{"compound": "HgSe₂Sn", "space_group": "P4/mmm, #123", "method": "HSE06", "C13 [GPa]": 35.41, "C33 [GPa]": 112.5, "C44 [GPa]": 17.53, "ν (Hill average)": 0.324, "longitudinal sound speed in the polycrystalline material [km s⁻¹]": 3.395, "transverse wave speed cT in a polycrystalline solid [km s⁻¹]": 1.733}
{"compound": "Ga₂Li₂STe₃", "space_group": "C2, #5", "method": "PBEsol", "softest optical mode frequency at q = 0 (negative if unstable) [cm-1]": 52.85, "orientationally averaged electronic relative permittivity εr,∞": 7.254, "polarization-averaged long-wavelength refractive index": 2.693}
{"compound": "Al₃GaN₃P", "space_group": "Amm2, #38", "method": "PBEsol", "remark": "without LO-TO splitting", "highest-frequency Γ mode without LO–TO splitting [cm-1]": 595}
{"compound": "wurtzite ZnS", "space_group": "P63mc", "system": "+2.25% shear strain between [0001] and [1-100]", "method": "r2SCAN", "remark": "without LO-TO splitting", "highest-frequency Γ mode without LO–TO splitting [cm-1]": 339, "observed": "unstrained ZnS (F-43m): highest zone-centre phonon = 277 cm⁻¹ (Raman scattering at room temperature)"}
{"compound": "CoO₂Se₂Sr₂Zn", "space_group": "P3m1, #156", "system": "uniaxially strained by -1.5% along [112̄0]", "method": "PBEsol+SOC", "remark": "not the ground state", "net magnetization [μB per atom]": 0.37}
{"compound": "Al₂Ga₃N₄Sb", "space_group": "Cm, #8", "method": "PBEsol", "volume per atom [A^3/atom]": 13.3}
{"compound": "HfTi₂", "space_group": "P6/mmm, #191", "system": "keeping the HfZr₂ lattice", "method": "PBEsol", "density of states N(E) averaged over approximately EF ± 0.2 eV [states/eV per atom]": 1.069, "average electron speed at the Fermi level [10⁵ m/s]": 2.045, "direction-averaged Drude plasma frequency [eV]": 2.293, "unscreened plasma energy in the basal plane [eV]": 2.336, "ħω_p,c [eV]": 2.204, "directionally averaged resistivity–mean free path product [10⁻¹⁶ Ω m²]": 21.72}
{"compound": "Zn2SnO4", "space_group": "Cmmm", "method": "LDA", "volume per atom [A^3/atom]": 11.2}
{"compound": "Ca₂F₆Sr", "space_group": "P3̄1m, #162", "system": "(0001) in-plane biaxial strain of +1.6%", "method": "WC", "volume per atom [A^3/atom]": 16.7}
{"compound": "AsCd₂O₆Y", "space_group": "R3, #146", "method": "GW (G0W0 from r2SCAN)", "calculated electronic band gap [eV]": 3.60}
{"compound": "zinc-blende CSn", "method": "PBEsol", "mixing enthalpy (reference states: C and Sn, both in space group Fd3̄m) [meV atom⁻¹]": 752.7}
{"compound": "chalcopyrite CuInS₂", "space_group": "I4̄2d, #122", "system": "(001) in-plane biaxial strain of +1%", "method": "PBEsol", "energy relative to the unstrained structure [meV atom⁻¹]": 0.908, "mean in-plane stress σ∥ (positive = tensile) [GPa]": 0.705}
{"compound": "MoS₃", "space_group": "Imma, #74", "method": "r2SCAN", "calculated electronic band gap [eV]": 0.00}
{"compound": "LaPRh", "space_group": "I4₁md, #109", "system": "uniaxially strained by -2.4% along [110]", "method": "r2SCAN+rVV10", "density of states N(E) averaged over approximately EF ± 0.2 eV [states/eV per atom]": 0.495, "energy relative to the unstrained structure [meV atom⁻¹]": 4.391, "uniaxial stress (+ tensile, − compressive) [GPa]": -2.982}
{"compound": "AlFeMoV", "space_group": "P4mm, #99", "method": "SevenNet-0 (machine-learned potential)", "polycrystalline shear modulus in the Voigt-Reuss-Hill approximation [GPa]": 24.28, "Hill Young's modulus EH [GPa]": 69.10, "C11 [GPa]": 184.9, "C12 [GPa]": 127.2, "C13 [GPa]": 130.4, "C33 [GPa]": 208.7}
{"compound": "Ta2NbN3", "space_group": "P63/mmc", "method": "LDA", "volume per atom [A^3/atom]": 10.4}
{"compound": "Ag₄Al₂Gd₅Y", "space_group": "I4/mmm, #139", "method": "HSE06", "net magnetization [μB per atom]": 3.04}
{"compound": "Al₂GaInSe₃Te", "space_group": "Cm, #8", "method": "r2SCAN+D3(BJ)", "mean bond length at the Ga site for 4-fold coordination [Å]": 2.543, "mean bond length at the Al site for 4-fold coordination [Å]": 2.494}
{"compound": "In₂S₂Te", "space_group": "Immm, #71", "system": "keeping the Lu₂S₂Te lattice", "method": "WC", "density of states N(E) averaged over approximately EF ± 0.2 eV [states/eV per atom]": 0.272}
{"compound": "Ag₂Se₃Si", "space_group": "Cmc2₁, #36", "method": "HSE06", "maximum zone-centre vibrational frequency of the computational cell [cm-1]": 458.5}
{"compound": "orthorhombic Bi₂O₅Si", "space_group": "Cmc2₁, #36", "system": "(100) in-plane biaxial strain of -0.5%", "method": "MACE-MPA-0 (machine-learned potential)", "volume per atom [A^3/atom]": 14.5}
{"compound": "RaSr2Se3", "space_group": "P-3m1", "system": "+2% biaxial strain in the (11-20) plane", "method": "r2SCAN+D3(BJ)-ATM", "softest optical mode frequency at q = 0 (negative if unstable) [cm-1]": 54.60, "orientationally averaged electronic relative permittivity εr,∞": 4.695, "polarization-averaged long-wavelength refractive index": 2.167}
{"compound": "Al₃AsPSb", "space_group": "Cm, #8", "method": "PBEsol", "remark": "without LO-TO splitting", "highest-frequency Γ mode without LO–TO splitting [cm-1]": 413}
{"compound": "MgS₅Zn₄", "space_group": "I4̄, #82", "method": "r2SCAN", "formation energy [eV atom⁻¹]": -1.12}